DFT results

Calculations on a (111)-oriented film of In$_{2}$Au (roughly 11 angstroms thick) with PBE yield an electronic density of states near the Fermi level (within about 0.2 eV) of 0.439 states/eV per atom.
With HSE06@PBE, we obtain for the (11-20) facet of wurtzite cadmium(II) telluride (P6$_{3}$mc) (14.0-Å-thick slab) a theoretical minimum direct energy gap of 1.910 eV. Measurements on CdTe (P63mc) find a band gap of 1.47 eV (film, UV-Vis absorption).
With LDA, we obtain for HfTe2 (P-3m1) an electronic density of states near the Fermi level (within about 0.2 eV) of 0.311 states/eV per atom and a mean Fermi speed of 5.144 10⁵ m/s.
With PBEsol, we obtain for the (11-20) facet of Ga$_{4}$InSb$_{5}$ (R3m) (8.8-Å-thick slab) a mean nearest-neighbor separation of 2.659 Å, a slab thickness between the outermost nuclei of 7.740 Å and a smallest interatomic separation of 2.628 Å.
With HSE06@PBE, we obtain for a 2D slab of silver tetrachloroaluminate (AgAlCl$_{4}$) (C2/m) (1 layer thick) an electron affinity of 2.8 eV.
Calculations on the neutral point defect Te$_\text{Sb}$ (site 1 of 3) in a sheet of BiSb$_{3}$Te$_{6}$ (20 atoms/cell) with LDA (remark: doubtful) yield a work function φ of 4.8 eV.
With PBEsol, we obtain for MnTiSr$_{2}$O$_{6}$ (P4/mmm) a formation enthalpy of -2.8 eV/atom.
Calculations on the (11-20) facet of Li$_{4}$NCl (R-3m) (3.6-Å-thick slab) with revPBE yield an electron affinity of 1.2 eV.
Calculations on the (11-20) surface of In2AlNP2 (P3m1) (3.8 Å film) with RPBE (remark: doubtful: it includes the strain energy of another functional's geometry) yield a surface energy σ of 0.4 J m⁻².
Calculations on the point defect N$_\text{O}$ (site 2 of 6) in Zr$_{3}$HfO$_{8}$ (Amm2) (with 12.5% nitrogen) with SCAN yield a total magnetic moment per cell of 1 μ_B and a largest atomic spin magnetic moment of 0.559 μ_B.
Calculations on D03-ordered CoFe$_{3}$ with PBE yield an electronic density of states near the Fermi level (within about 0.4 eV) of 0.653 states/eV per atom, a near-E$_{F}$ spin polarization of -8.41 %, a largest atomic spin magnetic moment of 2.607 μ_B and a mixing energy relative to Fe and Co in the Im-3m structure of -64.46 meV per atom.
Calculations on Ga$_{4}$Se$_{3}$S (Cm) with r2SCAN+D3(BJ) yield a cell volume per atom of 24 A^3/atom.